{"formula": "Cu₂Al₂SeS₃", "sg": "C2", "case": "+1% axial strain in the [010] direction", "xc": "SOGGA", "computed energy gap [eV]": 1.49}
{"formula": "K2ThCu2S4", "sg": "C2/m", "case": "+1.5% biaxial strain in the (100) plane, other dimensions held", "expt.": "unstrained K2ThCu2S4 (C2/m): band gap = 2.17 eV (optical measurement)", "xc": "HSE06 hybrid DFT", "computed energy gap [eV]": 2.09}
{"formula": "BeZn₄S₄Se", "sg": "R3m", "xc": "BLYP", "computed energy gap [eV]": 1.88}
{"formula": "magnesium sulphide", "sg": "P4₂/mnm", "case": "in the MgSe lattice", "xc": "PBEsol+D3(BJ)", "computed energy gap [eV]": 2.57}
{"formula": "MoW₃S₁₂", "sg": "P4", "xc": "PBEsol+DMFT", "computed energy gap [eV]": 1.03}
{"formula": "magnesium indium selenide", "sg": "I-42m", "xc": "DD-r2SCANH", "computed energy gap [eV]": 2.44}
{"formula": "rhombohedral perovskite LaCuO₃", "case": "+2.4% [0001] uniaxial strain, lateral dimensions fixed", "xc": "HSE06 hybrid DFT", "computed energy gap [eV]": 0.00}
{"formula": "Tl₃BiS₄", "sg": "I4/mmm", "xc": "HSE06 hybrid DFT", "computed energy gap [eV]": 0.00}
{"formula": "dipotassium diselenide", "sg": "Immm", "xc": "evGW@r2SCAN", "computed energy gap [eV]": 3.91}
{"formula": "MgWRh2", "sg": "P4/mmm", "xc": "WC", "computed energy gap [eV]": 0.00}
{"formula": "InGaAs₂", "sg": "Cm", "expt.": "Ga0.5In0.5As (alloy, F-43m): band gap = 0.72 eV (polycrystal, 300 K, direct, n = 5e16 to 2.5e18 cm-3, photoconductivity)", "xc": "GW (G0W0@HSE06)", "computed energy gap [eV]": 0.95}
{"formula": "Y₂VFeO₂Se₄", "sg": "C2/m", "xc": "HSE06 hybrid DFT", "computed energy gap [eV]": 0.00}
{"formula": "cadmium indium selenide", "sg": "I422", "expt.": "CdIn2Se4 (α, P-42m): band gap = 1.55 eV (indirect, photoconductivity)", "xc": "HSE12s", "computed energy gap [eV]": 0.00}
{"formula": "PbSnSSe", "sg": "R3m", "case": "-0.8% axial strain in the [1-100] direction", "xc": "HSE06 hybrid DFT", "computed energy gap [eV]": 0.34}
{"formula": "ScTaO4", "sg": "C2/c", "case": "-2.4% biaxial strain in the (001) plane", "xc": "HSE06 hybrid DFT", "computed energy gap [eV]": 5.43}
{"formula": "La₂PdNiSb₂", "sg": "P-6m2", "xc": "GGA-PBEsol", "computed energy gap [eV]": 0.00}
{"formula": "α-Ti", "sg": "P63/mmc", "expt.": "band gap = 0 eV (a metal, no gap)", "xc": "HSE12s+SOC", "computed energy gap [eV]": 0.00}
{"formula": "ScZn₂SbS₆", "sg": "R3", "xc": "HSE06 hybrid DFT", "computed energy gap [eV]": 1.36}
{"formula": "GaAl₂PAs₂", "sg": "P3m1", "case": "+2.4% equibiaxial strain in (0001)", "xc": "ωB97X", "computed energy gap [eV]": 6.23}
{"formula": "Ti₂HfSn", "sg": "Cmcm", "xc": "optPBE-vdW", "computed energy gap [eV]": 0.00}
{"formula": "PdAu₄Sn", "sg": "C2/m", "case": "under biaxial strain of +2.25% in the (010) plane, other dimensions fixed", "xc": "HSE06 hybrid DFT", "computed energy gap [eV]": 0.00}
{"formula": "sodium hydrogen sulfide", "sg": "P2₁/m", "xc": "HSE06 hybrid DFT", "computed energy gap [eV]": 4.38}
{"formula": "Mg₂Pb₃S₅", "sg": "R-3m", "xc": "r2SCAN meta-GGA", "computed energy gap [eV]": 0.53}
{"formula": "gallium(III) phosphide", "sg": "P4₂/mnm", "expt.": "GaP (cubic, F-43m): band gap = 2.26 eV (300 K)", "xc": "SCAN0", "computed energy gap [eV]": 2.68}
{"formula": "VGa", "sg": "Cmcm", "case": "-1.5% biaxial strain in the (001) plane", "expt.": "unstrained VGa (phase not stated): band gap = 0 eV (a metal, no gap)", "xc": "GGA-PBEsol", "computed energy gap [eV]": 0.00}
{"formula": "TaNbPt₂Pd₈", "sg": "C2/m", "case": "+4.5% axial strain in the [100] direction", "xc": "HSE06 hybrid DFT", "computed energy gap [eV]": 0.00}
{"formula": "BaCu₂O₂", "sg": "I4₁/amd", "case": "under 9 GPa", "xc": "HSE06 hybrid DFT", "computed energy gap [eV]": 2.77}
{"formula": "GaBAs₂", "sg": "R3m", "case": "under 7.5 GPa", "xc": "HSE06 hybrid DFT", "computed energy gap [eV]": 0.81}
{"formula": "Zr₄SiGe", "sg": "I422", "xc": "HSE06 hybrid DFT", "computed energy gap [eV]": 0.00}
{"formula": "PbWF₆", "sg": "R-3", "xc": "r2SCAN meta-GGA", "computed energy gap [eV]": 0.00}
{"formula": "δ′-Ti2N", "sg": "I41/amd", "case": "-3% biaxial strain in the (100) plane", "xc": "HSE06 hybrid DFT", "computed energy gap [eV]": 0.00}
{"formula": "TlPbTeBr", "sg": "R3m", "xc": "HSE06 hybrid DFT", "computed energy gap [eV]": 1.46}